Calculated properties

## K2IrBr6(001) in C2/m, film 17.8 angstroms in thickness
TM results
theoretical band gap: 0.0 eV

## ScCo4Sb2(100) in P4_2/mnm, film 10.9 angstroms in thickness
DFT-HSE06 results
theoretical band gap: 0.0 eV

## ErNiC2(010) in Amm2, film 4.5 angstroms in thickness
DFT-PBEsol results
theoretical band gap: 0.0 eV

## Au4InSi in P-1
DFT-r2SCAN results
theoretical band gap: 0.0 eV

## CaAlGeO4F in C2/c
DFT-HSE06 results
theoretical band gap: 6.2 eV

## Co2Rh3NiAl6 in Immm
DFT-HSE06 results
theoretical band gap: 0.0 eV

## PdNiCu2(11-20) in R-3m, film 6.5 angstroms in thickness
HSEsol results
theoretical band gap: 0.0 eV

## La3AuAl3Si2 in P-62m, (10-10) surface, 12.5 Å film
DFT-HSE06 results
theoretical band gap: 0.0 eV

## MnHfSb2(10-10) in P-3m1, film 3.4 angstroms in thickness
DFT-PBEsol results
theoretical band gap: 0.0 eV

## Ti2Al3 in P4/m, (110) surface, 13.3 Å film
HSEsol results
theoretical band gap: 0.0 eV

## Pd2PtSn2 in Cmc2_1
DFT-HSE06 results
theoretical band gap: 0.0 eV

## CuI2Cl in P2_1/m
DD-PBE0 results
theoretical band gap: 1.4 eV

## WPt5(10-10) in R32, film 4.2 angstroms in thickness
DFT (LDA) results
theoretical band gap: 0.0 eV

## FrNa2P in Pmmn
r2SCANh results
theoretical band gap: 0.9 eV

## MgCdSn2F12 in I4/mmm
DFT (LDA) results
theoretical band gap: 0.0 eV

## Zr2NbRh(110) in P4/mmm, film 7.0 angstroms in thickness
DFT-PBEsol results
theoretical band gap: 0.0 eV

## MnCoS2 in P-4m2
HSEsol results
theoretical band gap: 0.0 eV

## Pb4CdS5 in Immm
HSE12s results
theoretical band gap: 1.0 eV

## Nb2O3(001) in C2/c, film 9.2 angstroms in thickness
DFT-HSE06 results
theoretical band gap: 0.0 eV

## SrZn2F6 in C2/m
DFT (LDA) results
theoretical band gap: 4.7 eV

## Hf3AuCu2Zn3(10-10) in P-62m, film 12.0 angstroms in thickness
DFT-HSE06 results
theoretical band gap: 0.0 eV

## rutile SnO2
mBJ results
theoretical band gap: 2.8 eV
experimental value: band gap 3.5 eV (approximate)

## YTaAl(100) in P4/nmm, film 10.1 angstroms in thickness
DFT-PBEsol results
theoretical band gap: 0.0 eV

## WRh8, (110) film, about 11 Å thick ({100} on the underlying cubic axes), with Pt for the outermost Rh
DFT-r2SCAN results
theoretical band gap: 0.0 eV

## CdZnSSe in Pmn21, (100) surface, 14.2 Å film
PBEsol+D3 results
theoretical band gap: 1.8 eV
experimental value: Cd0.5Zn0.5S0.5Se0.5 (wurtzite, P63mc): band gap 2.43 eV (film, 300 K, optical transmission)

## Cd6Zn6S9TeSe2 in P31m
HSE06@PBE results
theoretical band gap: 1.9 eV

## Cd2SnGeAs4 in P-42m
vdW-DF3-opt1 results
theoretical band gap: 0.0 eV

## Mg2Pb3S3Se2(11-20) in R-3m, film 6.0 angstroms in thickness
DFT-PBEsol results
theoretical band gap: 0.2 eV

## Zr3PtCu2Al3 in P-62m, (10-10) surface, 22.7 Å film
HSE12s results
theoretical band gap: 0.0 eV

## Zr2MoGe6(001) in C222, film 13.7 angstroms in thickness
DFT-r2SCAN results
theoretical band gap: 0.0 eV

## Sr3CaAl4O10 in P1
DFT-HSE06 results
theoretical band gap: 4.9 eV

## H4NI phase III, ultrathin sheet, 1 layer thick
r2SCAN+SOC results
theoretical band gap: 4.8 eV